Computed values

Crystal & Space group & System & measured & Functional & Remark & Result \\
\hline
Cs$_{2}$MnS$_{2}$ & Ibam, no. 72 & ε_[001] = -1.5%, uniaxial & - & GGA-PBEsol & - & longest Cs bond length in the first coordination shell 3.945 Å; avg. transverse strain ε$_{T}$ 0.419 % \\
Ti$_{2}$NbN$_{3}$ & P$\bar{3}$m1, no. 164 & +0.8% (0001) biaxial strain & - & GGA-PBEsol & - & average volume per atom 9.8 Å³ per atom \\
Ga$_{3}$AlP$_{4}$ & Amm2, no. 38 & -0.75% (001) biaxial strain & - & GGA-PBEsol & - & average volume per atom 20.0 Å³ per atom \\
Li$_{4}$Co$_{3}$AlO$_{8}$ & R$\bar{3}$m, no. 166 & - & - & r2SCAN meta-GGA & - & magnetic moment 0.00 Bohr magnetons per atom \\
TiHfO$_{4}$ & F$\bar{4}$3m, no. 216 & +1% (001) biaxial strain & - & r2SCAN meta-GGA & - & E(ε) − E(0) 0.992 meV/atom; half-trace of the in-plane stress tensor (compression negative) 0.596 GPa \\
rock-salt SnTe & Fm-3m & - & volume = 31.55 Å³/atom (diffraction) & GGA-PBE & - & average volume per atom 33.4 Å³ per atom \\
Pt & Fm$\bar{3}$m, no. 225 & (001) in-plane biaxial strain of +1.6%, no out-of-plane cell relaxation & - & PET-OMAD-S (machine-learned potential) & - & E(ε) − E(0) 12.10 meV/atom; half-trace of the in-plane stress tensor (compression negative) 7.843 GPa \\
HfZrTiSe$_{6}$ & - & nanosheet, under an in-plane biaxial strain of +1.5% & - & RPBE & - & ionisation energy 5.46 eV \\
O3I & - & sheet & - & HSE06@PBE & - & electron affinity 5.91 eV \\
Pb2HfTiO6 & Fm-3m & -1% biaxial strain in the (001) plane & - & DFT-LDA & - & average volume per atom 12.5 Å³ per atom \\
Hf4Sn2SiGeO16 & P-4m2 & -1.6% uniaxial strain along [110] & - & GGA-PBEsol & - & theoretical bandgap 3.21 eV \\
RuNi$_{2}$Ge$_{6}$ & P$\bar{3}$m1, no. 164 & - & - & DFT-LDA & - & min. optical phonon freq. at Γ (imag. as negative) 53.30 cm^-1 \\
Hf$_{2}$WSiC$_{4}$ & P3m1, no. 156 & under 6 GPa & - & GGA-PBEsol & - & average volume per atom 13.1 Å³ per atom \\
GeSi$_{2}$ & P3m1, no. 156 & ε_[0001] = -2%, uniaxial & - & PET-OMat-S (machine-learned potential) & - & min. optical phonon freq. at Γ (imag. as negative) 72.05 cm^-1 \\
CsCl-type AlRh & - & - & density = 8.1 g/cm³ (X-ray), a = 2.98 Å (CsCl type) & GGA-PBEsol & - & ρ$_{calc}$ 8.216 g/cc; nearest-neighbor distance averaged over all atoms 2.574 Å; a 2.972 Å; avg. NN distance at the Rh site (14 neighbors) 2.744 Å \\
SrCaSn$_{2}$O$_{6}$ & Fm$\bar{3}$m, no. 225 & under 2.5 GPa & - & GGA-PBE & - & electron effective mass m* 0.21 m_0 \\
TiWSi$_{4}$ & F222, no. 22 & -0.8% (001) biaxial strain & - & GGA-PBE & - & theoretical bandgap 0.00 eV \\
HfS3 & P21/m & - & highest zone-centre phonon = 525 cm⁻¹ (Bu diatomic S-S stretch, infrared transmission) & PBE+D3(BJ) & without LO-TO splitting & top zone-centre optical mode 506 cm^-1 \\
Mn$_{6}$RuPdN$_{2}$ & P4/mmm, no. 123 & +1.5% (001) biaxial strain & - & GGA-PBE & doubtful & magnetic moment 1.26 Bohr magnetons per atom \\
Y2PdInPb4 & P4/mmm & - & - & PET-OMAD-S (machine-learned potential) & without LO-TO splitting & top zone-centre optical mode 158 cm^-1 \\
In$_{3}$GaS$_{4}$ & I$\bar{4}$2m, no. 121 & - & - & MACE-MPA-0 (machine-learned potential) & - & enthalpy of formation -0.49 eV atom⁻¹ \\
Al$_{2}$TeSe & R3m, no. 160 & - & - & PBE+D3(BJ) & without LO-TO splitting & top zone-centre optical mode 447 cm^-1 \\
GaAlBi$_{2}$ & P3m1, no. 156 & ε_[0001] = -1.5%, uniaxial & - & GGA-PBE & - & DOS within ~0.2 eV of E$_{F}$ 0.043 states/eV per atom; E(ε) − E(0) 1.781 meV/atom; axial stress under uniaxial loading (tensile positive) -1.113 GPa \\
B4N3As & P-6m2 & - & - & HSE06@PBE & - & theoretical minimum direct band gap 0.400 eV \\